{"compound": "tetragonal AlInSb₂", "space_group": "P4̄m2", "system": "-0.75% biaxial strain in the (001) plane", "method": "HSE06", "calculated lowest direct band-gap energy E_dir [eV]": 1.407}
{"compound": "orthorhombic Ti₂PbSrO₆", "space_group": "Pmm2", "method": "PBEsol", "calculated lowest direct band-gap energy E_dir [eV]": 2.826}
{"compound": "hexagonal Ca₃BPO₃", "space_group": "P6₃/mmc", "method": "HSE06", "calculated lowest direct band-gap energy E_dir [eV]": 3.399}
{"compound": "beta-Ge₃N₄", "system": "+1% biaxial strain in the (0001) plane", "method": "r2SCAN+D3(BJ)", "calculated lowest direct band-gap energy E_dir [eV]": 2.514}
{"compound": "trigonal ZnCdS₂", "space_group": "P3m1", "system": "+0.5% biaxial strain in the (0001) plane", "method": "PBEsol", "calculated lowest direct band-gap energy E_dir [eV]": 1.265}
{"compound": "monoclinic VTaO₅", "space_group": "Pm", "method": "GW (G0W0 from PBE)", "calculated lowest direct band-gap energy E_dir [eV]": 2.409}
{"compound": "monoclinic AlGa₆As₆Sb", "space_group": "Cm", "system": "at 4 GPa", "method": "LDA", "calculated lowest direct band-gap energy E_dir [eV]": 0.731}
{"compound": "hexagonal Cd₂SSe", "space_group": "P6̄m2", "system": "+2.4% biaxial strain in the (0001) plane, other dimensions held", "method": "HSE06", "calculated lowest direct band-gap energy E_dir [eV]": 0.511}
{"compound": "ZrSi2O6", "space_group": "C222", "method": "LDA", "calculated lowest direct band-gap energy E_dir [eV]": 5.017}
{"compound": "BiSbS₃", "system": "two-dimensional crystal", "method": "HSE03", "calculated lowest direct band-gap energy E_dir [eV]": 1.548}
{"compound": "Na3V6N11", "space_group": "P4bm", "system": "-1% uniaxial strain along [100]", "method": "PBE0", "calculated lowest direct band-gap energy E_dir [eV]": 2.795}
{"compound": "orthorhombic NbScBa₂O₆", "space_group": "Amm2", "method": "rSCAN", "calculated lowest direct band-gap energy E_dir [eV]": 2.033}
{"compound": "Ge₄P₂BrCl", "system": "two-dimensional crystal, +3% uniaxial strain in its plane, at right angles to a shortest lattice vector", "method": "PBEsol", "calculated lowest direct band-gap energy E_dir [eV]": 1.360}
{"compound": "tetragonal AlGa₂As₂Sb", "space_group": "I4̄m2", "method": "HSE06@PBE", "calculated lowest direct band-gap energy E_dir [eV]": 0.794}
{"compound": "hexagonal GaBaBO₃F₂", "space_group": "P6̄2c", "method": "PBEsol", "calculated lowest direct band-gap energy E_dir [eV]": 5.438}
{"compound": "SD-Li₂PNO₂", "system": "+3% biaxial strain in the (010) plane", "method": "HSE06@PBE", "calculated lowest direct band-gap energy E_dir [eV]": 7.103}
{"compound": "rhombohedral AlGaAsSb", "space_group": "R3m", "system": "-1.5% biaxial strain in the (0001) plane", "method": "HSE06@PBE", "calculated lowest direct band-gap energy E_dir [eV]": 1.113}
{"compound": "Bi₂SSe₂", "system": "two-dimensional crystal", "method": "r²SCAN", "calculated lowest direct band-gap energy E_dir [eV]": 1.491}
{"compound": "In3GaP4", "space_group": "Amm2", "system": "+1.5% biaxial strain in the (001) plane, other dimensions held", "method": "GLLB-SC", "calculated lowest direct band-gap energy E_dir [eV]": 1.200, "measured": "In0.75Ga0.25P (P63mc): band gap = 1.6 eV (nanostructure, 10 K, photoluminescence assigned to band-to-band emission)"}
{"compound": "rhombohedral GaIn₂BiSe₆", "space_group": "R3", "system": "+5.4% shear strain between [11-20] and [0001]", "method": "PBE0@PBE", "calculated lowest direct band-gap energy E_dir [eV]": 2.088}
{"compound": "trigonal MoW₃Se₇Te", "space_group": "P3m1", "system": "+3% uniaxial strain along [1-100], other dimensions held", "method": "PBE0@PBE", "calculated lowest direct band-gap energy E_dir [eV]": 2.113}
{"compound": "monoclinic SnSi₄C₅", "space_group": "Cm", "system": "+1% uniaxial strain along [010]", "method": "r²SCAN", "calculated lowest direct band-gap energy E_dir [eV]": 1.766}
{"compound": "tetragonal BaO₂", "space_group": "I4/mmm", "method": "TPSS", "calculated lowest direct band-gap energy E_dir [eV]": 2.424}
{"compound": "rhombohedral Al₂BiLuO₆", "space_group": "R3", "system": "+1.2% biaxial strain in the (0001) plane", "method": "HSE06@PBE", "calculated lowest direct band-gap energy E_dir [eV]": 4.149}
{"compound": "rock-salt KCl", "space_group": "Fm3̄m", "system": "at 4 GPa", "method": "HSE06@PBE", "calculated lowest direct band-gap energy E_dir [eV]": 7.026, "measured": "KCl (NaCl structure, Fm-3m) at ambient pressure: band gap = 8.5 eV (approximate value)"}
{"compound": "Tl2SnCl6", "space_group": "Fm-3m", "system": "-1.2% biaxial strain in the (001) plane", "method": "PBEsol0", "calculated lowest direct band-gap energy E_dir [eV]": 4.320}
{"compound": "Al4TeSe2S", "space_group": "P3m1", "system": "+1.6% uniaxial strain along [1-100], other dimensions held", "method": "LDA", "calculated lowest direct band-gap energy E_dir [eV]": 1.110}
{"compound": "orthorhombic MgCaAsBr", "space_group": "Pmm2", "method": "PBE", "calculated lowest direct band-gap energy E_dir [eV]": 1.270}
{"compound": "orthorhombic WBi₂O₆", "space_group": "Aea2", "method": "LAK", "calculated lowest direct band-gap energy E_dir [eV]": 2.318}
{"compound": "β-Si₃N₄", "system": "+0.5% biaxial strain in the (0001) plane", "method": "PBE", "calculated lowest direct band-gap energy E_dir [eV]": 4.512, "measured": "unstrained Si3N4 (c (cubic), Fd-3m): band gap = 4.8 eV"}
{"compound": "monoclinic Al₃Ga₂InAs₆", "space_group": "Pm", "system": "+4.5% shear strain between [010] and [001]", "method": "PBE", "calculated lowest direct band-gap energy E_dir [eV]": 0.681}
{"compound": "zinc-blende SnC", "space_group": "F-43m", "method": "WC+SOC", "calculated lowest direct band-gap energy E_dir [eV]": 0.729}